Computed values

Task: estimate the PBE result for Sc2Cr9IrPt2 (space group Cmcm).
Answer: max. atomic spin moment m_s 0.000 μB

Q: What does AM05 give for perovskite RbMnF3 (space group Pm-3m)?
A: The max. atomic spin moment m_s is 4.502 μB.

Task: estimate the vdW-DF-cx result for VHf2S3Se3 (space group P3m1).
Answer: max. atomic spin moment m_s 1.302 μB

Q: What does HSEsol give for yavapaiite-type BaMoP2O8?
A: The max. atomic spin moment m_s is 1.696 μB.
Experimentally, it has an ordered moment of 1.42 μB (for Mo, with a calculated covalent form factor, at 1.5 K, by neutron diffraction, on a powder).

Q: What does r2SCAN give for Ba3PtVO6 (space group R-3c)?
A: The max. atomic spin moment m_s is 2.460 μB.

Task: estimate the PBEsol result for β-FeSO4 (+2% uniaxial deformation along [001]).
Answer: max. atomic spin moment m_s 3.596 μB, energy difference ΔE with respect to the unstrained lattice 1.022 meV per atom and uniaxial normal stress (compression negative) 1.636 GPa
Measurements on unstrained FeSO4 (CrVO4 type, Cmcm) find an ordered moment of 4.1 μB (for Fe).

Q: What does r2SCAN give for TlFe3O6 (space group P2/c)?
A: The max. atomic spin moment m_s is 4.060 μB.

Task: estimate the HSE03 result for Ag2CoSnO4 (space group C2/m) ((010)-layered antiferromagnetic order).
Answer: max. atomic spin moment m_s 2.627 μB

Q: What does LDA give for NaTmO2 (space group I4_1/amd) (+3% biaxial strain parallel to (001))?
A: The max. atomic spin moment m_s is 1.758 μB.

Q: What does PBE+U give for Cs3CuCoO4 (space group Cmcm)?
A: The max. atomic spin moment m_s is 1.820 μB.

Task: estimate the PBE+U result for pyrophanite (MnTiO3) (space group R-3) (-4.5% biaxial strain in the (0001) plane).
Answer: max. atomic spin moment m_s 4.551 μB
In the lab, unstrained MnTiO3 (I, R-3) shows an ordered moment of 4.55 μB (for Mn, neutron diffraction).

Q: What does r2SCAN give for SrMn3Ni4O12 (space group Im-3)?
A: The max. atomic spin moment m_s is 3.760 μB.

Q: What does r2SCAN give for MnSnTa2O8 (space group C2/m) (+2.4% biaxial strain parallel to (100))?
A: The max. atomic spin moment m_s is 4.428 μB.

Q: What does HSEsol give for FeNiH4 (space group Cmmm)?
A: The max. atomic spin moment m_s is 2.508 μB.

Task: estimate the PBE result for V6Pd16Ge7 (space group I-42m).
Answer: max. atomic spin moment m_s 1.540 μB

Task: estimate the r2SCAN result for Li8MnO6 (space group R-3) (at p = 2.5 GPa).
Answer: max. atomic spin moment m_s 2.847 μB

Task: estimate the PBE+U result for LiNiSiO4 (space group Imma).
Answer: max. atomic spin moment m_s 1.220 μB

Q: What does LDA give for a 2D form of CrBr3?
A: The max. atomic spin moment m_s is 3.170 μB.

Task: estimate the PBE+U result for V6Mo2FeO18 (space group C2).
Answer: max. atomic spin moment m_s 3.710 μB

Q: What does PBE+U give for Mg2NiZn7O10 (space group Cm)?
A: The max. atomic spin moment m_s is 1.810 μB.

Q: What does LDA+U give for BiFeO3 (space group P4mm) (+3% biaxial strain in the (001) plane)?
A: The max. atomic spin moment m_s is 4.073 μB.
Experimentally, unstrained BiFeO3 (rhombohedrally distorted perovskite, R3c) has an ordered moment of 4.11 μB (single crystal, for Fe).

Task: estimate the HSE03 result for CuGaSn2O6 (space group Pmm2).
Answer: max. atomic spin moment m_s 0.059 μB

Task: estimate the PBEsol result for La4Ni3O10 (space group I4/mmm) (+1.5% uniaxial strain along [001], other dimensions held) (remark: doubtful).
Answer: max. atomic spin moment m_s 0.103 μB

Q: What does PBE give for TaVCo (space group Amm2)?
A: The max. atomic spin moment m_s is 0.000 μB.